Calculated properties

Q: What does PBE give for Cu1 F2 K1 [P4/mmm]?
A: The calculated density is 3.707 g/cc, the mean NN distance is 2.477 Å, the lattice parameter along the a axis is 3.566 Å, the lattice parameter c is 4.954 Å and the average distance from the K site to its 2 nearest neighbors is 2.477 Å.

Q: What does PBEsol give for SiO2 [Cc] (at 6 GPa)?
A: The calculated density is 2.657 g/cc, the mean NN distance is 1.608 Å, the minimum first-shell distance around O is 1.598 Å, the distance from oxygen to the furthest atom in its first coordination sphere is 1.629 Å and the ΔV/V is -19.28 %.
Experiment gives SiO2 (low tridymite (monoclinic), Cc) at ambient pressure a density of 2.27 g/cm³ (293 K).

Q: What does PBE+D3(BJ) give for ordered ReSe1.5Te0.5 [P3m1]?
A: The calculated density is 10.05 g/cc, the mean NN distance is 2.548 Å, the lattice parameter along the a axis is 3.307 Å and the average distance from the Re site to its 6 nearest neighbors is 2.570 Å.

Q: What does PBEsol give for Mg3CTe [Pm-3m] (+1.6% biaxial strain in the (001) plane)?
A: The calculated density is 3.892 g/cc, the mean NN distance is 2.422 Å, the minimum first-shell distance around Te is 3.164 Å, the distance from tellurium to the furthest atom in its first coordination sphere is 3.204 Å and the (001) out-of-plane strain is -0.968 %.

Q: What does rev-vdW-DF2 give for AlN [P-6m2]?
A: The calculated density is 2.856 g/cc, the mean NN distance is 1.823 Å, the lattice parameter along the a axis is 3.158 Å, the lattice parameter c is 5.521 Å and the average distance from the Al site to its 3 nearest neighbors is 1.823 Å.
In the lab, AlN (phase not stated) shows a density of 3.26 g/cm³ (298 K, hexagonal).

Q: What does PBE give for Al1 As1 P1 Tl1 [Pmm2]?
A: The calculated density is 5.434 g/cc, the mean NN distance is 2.494 Å, the lattice parameter along the a axis is 4.142 Å, the unit-cell edge length b is 4.189 Å, the lattice parameter c is 5.940 Å and the average distance from the Al site to its 4 nearest neighbors is 2.459 Å.

Task: estimate the PBE result for C2 Pb1 V4 Zn1 [P-6m2].
Answer: calculated density 7.802 g/cc, mean NN distance 2.249 Å, lattice parameter along the a axis 3.056 Å, lattice parameter c 13.16 Å and average distance from the V site to its 3 nearest neighbors 2.043 Å

Q: What does PBE give for Ga4 N1 P3 [P-43m]?
A: The calculated density is 4.376 g/cc, the mean NN distance is 2.185 Å, the lattice parameter along the a axis is 5.270 Å and the average distance from the Ga site to the atoms in its nearest-neighbour shell is 2.082 Å.

Task: estimate the PBEsol result for cubic perovskite NdAlO3 [Pm-3m] (remark: not the ground state).
Answer: calculated density 7.073 g/cc, mean NN distance 2.014 Å, lattice parameter along the a axis 3.720 Å and average distance from the Al site to its 6 nearest neighbors 1.860 Å
Experimentally, NdAlO3 (R-3c) has a density of 7030 kg/m³, or 7.03 g/cm³.

Q: What does PBEsol give for CdSe [Fm-3m]?
A: The calculated density is 7.101 g/cc, the mean NN distance is 2.818 Å, the lattice parameter along the a axis is 5.636 Å and the shortest distance between cadmium and a neighbouring atom is 2.818 Å.
Measurements on CdSe (wurtzite, P63mc) find a density of 5.6738 g/cm³ (298 K, X-ray density).

Q: What does PBE give for SnCd2S3 [I4/mmm]?
A: The calculated density is 5.523 g/cc, the mean NN distance is 2.726 Å, the lattice parameter along the a axis is 3.983 Å, the lattice parameter c is 16.66 Å and the average distance from the S site to its 6 nearest neighbors is 2.804 Å.

Task: estimate the PBE result for zinc-blende AlAs (-1% isotropic strain within the (001) plane).
Answer: calculated density 3.632 g/cc, mean NN distance 2.473 Å, minimum first-shell distance around As 2.473 Å, distance from arsenic to the furthest atom in its first coordination sphere 2.473 Å and (001) out-of-plane strain 0.936 %
Experimentally, unstrained AlAs (cubic, F-43m) has a density of 3.76 g/cm³ (300 K).

Q: What does PBEsol give for Ta3Li [Pm-3n]?
A: The calculated density is 13.61 g/cc, the mean NN distance is 2.635 Å, the lattice parameter along the a axis is 5.119 Å and the average distance from the Li site to its 12 nearest neighbors is 2.862 Å.

Task: estimate the PBE result for Ba1 Nb2 O6 Pb1 [P4/mmm].
Answer: calculated density 7.532 g/cc, mean NN distance 2.220 Å, lattice parameter along the a axis 5.804 Å, lattice parameter c 4.099 Å and average distance from the Pb site to its 12 nearest neighbors 2.897 Å

Task: estimate the PBE result for Co1 Ge1 [Pm-3m].
Answer: calculated density 8.701 g/cc, mean NN distance 2.536 Å, lattice parameter along the a axis 2.928 Å and average distance from the Co site to its 8 nearest neighbors 2.536 Å
Experiment gives Co1 Ge1 (Ni3Sn4 type, C2/m) a density of 8.24 g/cm³ (pycnometric).

Q: What does PBEsol give for α-PbO2-type SnO2 [Pbcn]?
A: The calculated density is 6.990 g/cc, the mean NN distance is 2.041 Å, the lattice parameter along the a axis is 4.743 Å, the unit-cell edge length b is 5.752 Å, the lattice parameter c is 5.249 Å and the average distance from the Sn site to its 6 nearest neighbors is 2.075 Å.
As measured, it has a = 4.714, b = 5.727, c = 5.214 Å (powder, X-ray diffraction, on the paper's own axes). As measured, SnO2 (cassiterite, P42/mnm) has a density of 6.99 g/cm³ (pure material).

Q: What does PBEsol give for rock-salt YSb [Fm-3m]?
A: The calculated density is 6.106 g/cc, the mean NN distance is 3.060 Å, the lattice parameter along the a axis is 6.119 Å and the average distance from the Sb site to its 6 nearest neighbors is 3.060 Å.
Experiment gives it a density of 5.97 g/cm³ (298 K) and a = 6.163 Å (rock salt, powder XRD refinement).

Q: What does PBEsol give for Co2 Mn1 Ni1 [P4/mmm]?
A: The calculated density is 9.325 g/cc, the mean NN distance is 2.442 Å, the lattice parameter along the a axis is 3.457 Å, the lattice parameter c is 3.449 Å and the average distance from the Mn site to its 12 nearest neighbors is 2.443 Å.

Q: What does LDA give for Hf2CB [R-3m]?
A: The calculated density is 12.43 g/cc, the mean NN distance is 2.311 Å, the lattice parameter along the a axis is 3.262 Å, the lattice parameter c is 16.52 Å and the average distance from the B site to its 6 nearest neighbors is 2.378 Å.

Q: What does PBE give for GaInN2 [P3m1]?
A: The calculated density is 6.345 g/cc, the mean NN distance is 2.017 Å, the lattice parameter along the a axis is 3.398 Å, the lattice parameter c is 5.562 Å and the average distance from the In site to its 4 nearest neighbors is 2.144 Å.

Q: What does PBEsol give for Ru2 Ta1 Ti1 [P4/mmm]?
A: The calculated density is 12.12 g/cc, the mean NN distance is 2.658 Å, the lattice parameter along the a axis is 3.063 Å, the lattice parameter c is 6.295 Å and the average distance from the Ta site to its 14 nearest neighbors is 2.877 Å.

Task: estimate the PBE result for Hg1 Sb1 Te2 [P-6m2].
Answer: calculated density 6.275 g/cc, mean NN distance 2.977 Å, lattice parameter along the a axis 5.156 Å, lattice parameter c 6.638 Å and average distance from the Te site to its 4 nearest neighbors 3.062 Å

Q: What does PBE give for argutite (GeO2)?
A: The calculated density is 5.940 g/cc, the mean NN distance is 1.899 Å, the lattice parameter along the a axis is 4.487 Å, the lattice parameter c is 2.905 Å and the average distance from the Ge site to its 6 nearest neighbors is 1.916 Å.
As measured, GeO2 (P42/mnm) has a density of 6.239 g/cm³ (α, tetragonal, 293 K) and a = 4.395, c = 2.86 Å (X-ray diffraction).

Q: What does PBEsol give for La1 Mg2 Nb1 O6 [Fm-3m]?
A: The calculated density is 4.106 g/cc, the mean NN distance is 2.200 Å, the lattice parameter along the a axis is 8.476 Å and the average distance from the Mg site to its 12 nearest neighbors is 3.001 Å.